{"compound": "HfZrSi2O8", "space_group": "Immm", "method": "LAK", "volume per atom [Å3/atom]": 10.3}
{"compound": "ordered GeS0.5Se1.5", "space_group": "C2", "system": "under biaxial strain of +2.4% in the (001) plane, other dimensions fixed", "method": "r2SCAN", "average nearest-neighbor distance ⟨d_NN⟩ [angstrom]": 2.323, "shortest Se–neighbor distance in the first coordination shell [angstrom]": 2.375, "longest Se–X distance (X = first-shell neighbor) [angstrom]": 2.382}
{"compound": "GdScO3", "space_group": "P3m1", "method": "MACE-MPA-0 (machine-learned potential)", "lowest zone-centre optic mode frequency (negative when imaginary) [cm-1]": 134.5}
{"compound": "YScInN3", "space_group": "Imm2", "system": "biaxial ε_∥ = -2.4%, (001) plane", "method": "PBEsol", "a [angstrom]": 3.225, "unit cell dimension b [angstrom]": 4.573, "length of lattice vector c [angstrom]": 9.964, "ρ_calc [g/cm³]": 6.569, "average nearest-neighbor distance ⟨d_NN⟩ [angstrom]": 2.260, "shortest Y–neighbor distance in the first coordination shell [angstrom]": 2.292}
{"compound": "Rb2TeO3", "space_group": "C2/m", "system": "biaxial ε_∥ = +1%, (010) plane", "method": "PET-OMAD-S (machine-learned potential)", "strain-induced change in total energy [meV atom⁻¹]": 0.605, "⟨σ_∥⟩ (tension positive) [GPa]": 0.343}
{"compound": "Ga3AlIn2N6", "space_group": "P31m", "system": "uniaxial [1-100] strain of +1.5%", "method": "r2SCAN", "calculated minimum direct energy gap [eV]": 1.594}
{"compound": "ZrN", "space_group": "F-43m", "method": "optB88-vdW", "calculated energy gap [eV]": 0.00, "measured": "ZrN (Fm-3m): band gap 0 eV (a metal, no gap)"}
{"compound": "HfNb4C2N3", "space_group": "R3m", "system": "P = 16 GPa", "method": "r2SCAN", "volume per atom [Å3/atom]": 10.6}
{"compound": "SnGeO3", "space_group": "C2/m", "method": "PBE0@PBE", "calculated energy gap [eV]": 1.90}
{"compound": "Ba2RuTaO6", "space_group": "Fm-3m", "system": "uniaxial [001] strain of +3%", "method": "PBEsol", "magnetization M [μB/atom]": 0.10}
{"compound": "lonsdaleite (C)", "system": "biaxial ε_∥ = +0.8%, (0001) plane", "method": "non-SCC DFTB (tight binding)", "directional harmonic mean hole mass ⟨1/m_h*⟩⁻¹ [m_e]": 0.587, "strain-induced change in total energy [meV atom⁻¹]": 3.103, "⟨σ_∥⟩ (tension positive) [GPa]": 10.69, "measured": "unstrained C (diamond, Fd-3m): hole mass 1.1 m_e (300 K)"}
{"compound": "ordered InTe0.5S0.5", "space_group": "R-3m", "method": "PBE", "volume per atom [Å3/atom]": 26.9}
{"compound": "MgO", "space_group": "Pm-3n", "method": "WC", "calculated minimum direct energy gap [eV]": 2.850, "measured": "MgO (rocksalt, Fm-3m): band gap 7.5 eV (direct)"}
{"compound": "YbTlSSe", "space_group": "R3m", "method": "PBE", "remark": "doubtful", "mean density of states in a window of roughly ±0.2 eV centred on E_F [states/eV per atom]": 0.648, "⟨v_F⟩ [10⁵ m/s]": 2.730}
{"compound": "NiCl2", "system": "2D sheet, both in-plane lattice constants changed by -1.2%", "method": "PBE+U", "magnetization M [μB/atom]": 0.67}
{"compound": "Mg3CuO4", "space_group": "C2/m", "method": "PBE+D3(BJ)", "largest atomic spin magnetic moment [Bohr magnetons]": 0.722}
{"compound": "Tl2PbSnI6", "space_group": "P4/mmm", "method": "PBE", "electron effective mass m* [m_e]": 0.14}
{"compound": "NaCl-type CdTe", "system": "biaxial ε_∥ = +1%, (001) plane", "method": "r2SCAN", "⟨v_F⟩ [10⁵ m/s]": 4.479, "strain-induced change in total energy [meV atom⁻¹]": 1.713, "⟨σ_∥⟩ (tension positive) [GPa]": 0.968}
{"compound": "Sn2CGe", "space_group": "P-4m2", "method": "optB88-vdW", "mean density of states in a window of roughly ±0.2 eV centred on E_F [states/eV per atom]": 0.084, "G_VRH [GPa]": 37.98, "modulus of elasticity (Hill average) [GPa]": 94.73, "C11 [GPa]": 115.6, "C12 [GPa]": 34.40, "C13 [GPa]": 42.24}
{"compound": "Na2H3CO4F", "space_group": "P21/m", "method": "HSE06@PBE", "calculated minimum direct energy gap [eV]": 7.208}
{"compound": "NbTi2MoS8", "space_group": "P-6m2", "method": "MS2", "mean density of states in a window of roughly ±0.4 eV centred on E_F [states/eV per atom]": 0.352}
{"compound": "LaY3O6", "space_group": "R3", "system": "biaxial ε_∥ = +1.2%, (0001) plane", "method": "PBEsol", "volume per atom [Å3/atom]": 15.0}
{"compound": "YInN2", "space_group": "R-3m", "method": "PBE", "directional harmonic mean hole mass ⟨1/m_h*⟩⁻¹ [m_e]": 0.618}
{"compound": "anti-CdI2-type Ta2C", "system": "biaxial ε_∥ = -2%, (0001) plane", "method": "LAK", "calculated energy gap [eV]": 0.00, "measured": "unstrained Ta2C (P-3m1): band gap 0 eV (a metal, no gap)"}